Crystal, Symmetry, Case, Method, Volume [A^3/atom], experiment
AlIn₂N₄Sb, I4̄, -, GGA-PBEsol, 14.8, -
Mn2AuPd, Pmmm, -, r²SCAN, 15.5, -
AlB₂N₃, Cmc2₁, -, SevenNet-l3i5 (machine-learned potential), 7.3, -
LaYAl2O6, I-42m, -, r²SCAN, 10.5, -
HfO₈Si₂Zr, Amm2, -, PET-OMat-S+D3(BJ) (machine-learned potential), 11.1, -
intermetallic CoCu₂Al₂, R3m, "biaxial ε∥ = -1%, (0001) plane", PET-OMat-S (machine-learned potential), 12.9, -
intermetallic ScTaMo₂, P2/m, -, GGA-PBE, 17.5, -
palladium telluride (PdTe₂), P3̄m1, 8 GPa, GGA-PBEsol, 22.3, "PdTe2 (P-3m1) at ambient pressure: volume 23.90 Å³/atom (113 K, diffraction)"
tungsten molybdenum nitride (WMo₃N₂), Cm, "biaxial ε∥ = -3%, (001) plane", GGA-PBE, 11.9, -
cubic perovskite I₃KSn, Pm3̄m, 2 GPa, GGA-PBEsol, 42.1, -
Sc2PbS4, Pnma, -1.2% biaxial strain in the (001) plane, GGA-PBEsol, 20.7, unstrained Sc2PbS4 (Pnma): volume 21.40 Å³/atom (diffraction)
manganese arsenide (MnAs), Pnma, "biaxial ε∥ = -1%, (001) plane", PET-OMat-S (machine-learned potential), 14.0, -
rhombohedral Sb, R3̄m, "biaxial ε∥ = -2%, (0001) plane", CHGNet 0.3.0 (machine-learned potential), 30.1, unstrained Sb (R-3m): volume 30.14 Å³/atom (diffraction)
intermetallic Ga₂Ru, P4/mmm, -, GGA-PBEsol, 16.6, -
BC₂Ta, P6₃mc, -, r2SCAN+rVV10, 10.6, -
CuScBr4, C2/m, -, MACE-MPA-0+D3(BJ) (machine-learned potential), 26.2, -
zinc-blende NSc, -, -, GGA-PBEsol, 14.2, NSc (Fm-3m): volume 11.39 Å³/atom (diffraction)
titanium lead oxide (TiPb₂O₆), C222, -, SevenNet-l3i5 (machine-learned potential), 25.8, -
GeHfO₄, Cmmm, -, GGA-PBE, 11.4, GeHfO4 (I41/a): volume 10.34 Å³/atom (diffraction)
CdSeTeZn, Pmm2, +1% strain applied along the [010] axis, PET-OMat-S (machine-learned potential), 29.8, -
potassium gallium fluoride (KGaF₄), I4̄m2, -, SCAN, 15.3, KGaF4 (Pnma): volume 14.56 Å³/atom (diffraction)
titanium vanadium germanide (Ti₃V₂Ge₃), P6₃/mcm, +0.8% strain applied along the [0001] axis, r²SCAN, 15.1, -
AsIn₅P₄, Imm2, -, SevenNet-l3i5 (machine-learned potential), 27.0, -
potassium lanthanum zirconium oxide (KLaZr₂O₆), Pmm2, -, MACE-MPA-0 (machine-learned potential), 14.8, -
Al₂GaNSb₂, P3m1, -, PET-OMat-S (machine-learned potential), 23.5, -
scandium bismuth iron oxide (ScBi₂FeO₆), R3, -, PET-OMat-S (machine-learned potential), 13.5, -
AlLaO₆SnTi, F4̄3m, -, SevenNet-0 (machine-learned potential), 11.6, -
wurtzite SZn, -, +2.25% strain applied along the [0001] axis, rev-vdW-DF2, 20.3, unstrained SZn (P63mc): volume 19.81 Å³/atom (diffraction)
Ge₂NbSi₂Ti, F222, +1% strain applied along the [010] axis, GGA-PBE, 15.6, -
GaH₂O₄Y, Pm, "biaxial ε∥ = -3%, (001) plane", GGA-PBE, 9.6, -
V2OTeI2, Pmm2, -, rev-vdW-DF2, 22.5, -
potassium sodium chloride (KNa₂Cl₃), Immm, -, AM05, 26.2, -